First-principles data

r²SCAN+D3(BJ) predicts that a sheet of P2S3 [Pmn21] (4 layers) has a cleavage energy of 0.23 J/m2.
DFT (r2SCAN) predicts that a (010) slab of La₆RuTe₅ [C2/m] (13.4 Å slab) has a mean distance to the nearest neighbour of 3.011 Å, a distance between the film's outermost nuclei of 11.60 Å and a shortest distance between two atoms of 2.609 Å.
DFT (PBEsol) predicts that Cd₂Si₂SbPAs₂ [C2] has a hole mass (harmonic mean over directions) of 0.113 m_e, a shear modulus (Hill average) of 31.09 GPa, a Young's modulus (Hill average) of 80.59 GPa, a highest zone-centre vibration of the computed cell of 446.6 cm⁻¹, an energy of mixing from CdSiPAs and CdSiSbAs in the I212121 structure of 0.753 meV/atom and a Poisson's ratio (Hill average) of 0.296.
DFT (PBEsol) predicts that the (100) surface of V3Mo8 [C2/m] (14.1 Å film) has a surface energy of 3.41 J/m2.
WC predicts that a slab cut parallel to the (100) plane of Co₂Pd₂Ni₅ (~10 Å thick, indexed on the ordered crystal's axes) has a net moment of 0.88 μB/atom.
DFT (PBEsol) gives a (101) slab of scheelite-type scandium vanadate [I4₁/a] (13.2 Å slab) a theoretical smallest direct gap of 2.523 eV. In experiments on bulk ScVO4 (I41/amd), the optical gap is 3.49 eV (77 K, lowest band of the luminescence excitation spectrum).
rVV10 gives the neutral Se vacancy (site 6 of 7) in Mo₂V₂Se₇Te [Cm] (24-atom host supercell) a density of states within about 0.4 eV of the Fermi level of 0.330 states/eV per atom, a net spin moment of the cell of 0.037 μB and a largest spin moment on one atom of 0.414 μB.
MACE-MPA-0 (machine-learned potential) gives TiIrCo4 [F-43m] a bulk modulus of 209 GPa.
hybrid DFT (HSE06) gives Sb substituting for Sn (9-fold site) in Ca3Ni2Sn4 [C2/m] (1 in 16) a substitution energy of -0.45 eV.
DFT (PBEsol) predicts that a neutral Fe-on-Nb antisite in Nb2V3Fe [P63/mmc] (36-atom cell) has a mean outward shift of the defect site's first shell of neighbours of -0.027 Å and a largest shift of a host atom of 0.044 Å.
BEEF-vdW gives an O-for-N substitution (1-fold site) in LiN₃ (lithium azide) [R-3m] (1 of 24 replaced) a net spin moment of the cell of 0.998 μB.
hybrid DFT (HSE06) gives a H-for-O substitution in scheelite hafnium germanate (1 of 16 replaced) a lattice constant a of 4.881 Å, a lattice constant c of 10.44 Å, a mean distance from the doped site to its nearest neighbour of 1.983 Å and a change in volume per atom of 0.496 %.
hybrid DFT (HSE06) predicts that a (10-11) slab of MgBe₂N₂ [P-3m1] (13.6 Å slab) has an electron affinity of 0.92 eV.
optB88-vdW predicts that KAuBr3 [C2/m] (remark: doubtful) has a hole mass (harmonic mean over directions) of 0.741 m_e.
SevenNet-l3i5 (machine-learned potential) gives Hf₂CuGa [Fm-3m] an energy of formation of -0.29 eV/atom.
hybrid DFT (HSE06) predicts that a (11-20) slab of UPt [R-3m] (8.5 Å slab) has a density of states within about 0.2 eV of the Fermi level of 0.619 states/eV per atom, a spin polarisation near the Fermi level of -11.41 % and a largest spin moment on one atom of 2.292 μB.
DFT (r2SCAN) gives HfTi₃C₂N₂ [P4mm] a volume of 10.5 Å³/atom.
MACE-MPA-0 (machine-learned potential) gives Sc4GaC2Sb [P-6m2] a lowest optical phonon at the zone centre (negative if imaginary) of 58.78 cm⁻¹.
PET-OMat-S (machine-learned potential) predicts that FeCo₄Ir₇ [P2/m] has a bulk modulus of 217 GPa.
hybrid DFT (HSE06) gives Fr₂MoOCl₅ [I4mm] a theoretical widest gap near the Fermi level of 2.691 eV, a theoretical gap between filled and empty levels of 2.691 eV and a largest spin moment on one atom of 0.499 μB.
hybrid DFT (HSE06) predicts that a (010) slab of ZrTiMo₂C₄ [C2/m] (6.2 Å slab) has a theoretical band gap of 0.00 eV.
hybrid DFT (HSE06) predicts that a (010) slab of Ba₂ZnAl₂ [Immm] (10.3 Å slab) has a density of states within about 0.2 eV of the Fermi level of 0.720 states/eV per atom.
HSE12s predicts that the neutral O vacancy (site 1 of 3) in La₆CO₅ [C2/m] (36-atom host supercell) has a density of states within about 0.4 eV of the Fermi level of 0.321 states/eV per atom.
DFT (LDA) gives Mn4Co8ZnIn3 [Pm-3m] a volume of 11.9 Å³/atom.